## Nd<sub>6</sub>RuO<sub>12</sub> (R-3, #148)
r²SCAN results
remark: 4f levels left out
theoretical bandgap energy: 0.13 eV

## chalcopyrite copper indium sulfide (I-42d, #122)
HSE06 results
theoretical bandgap energy: 1.29 eV
experiment: band gap 1.5 eV (optical absorption and thermoreflectance)

## Ag2MgSnSe4 (P-42m)
HSE06 results
theoretical bandgap energy: 0.92 eV

## GaPSe<sub>2</sub>S<sub>2</sub> (P2<sub>1</sub>/c, #14)
HSE06 results
theoretical bandgap energy: 2.94 eV

## TlMgF3 (Pm-3m)
HSE06 results
theoretical bandgap energy: 5.24 eV

## Ag2HgGeSe3S (Cm)
HSE06 results
theoretical bandgap energy: 0.83 eV

## In<sub>2</sub>GeSe (I-42d, #122)
HSE06 results
theoretical bandgap energy: 0.41 eV

## TbAgGa<sub>2</sub> (Pnma, #62)
HSE06 results
remark: 4f levels left out
theoretical bandgap energy: 0.00 eV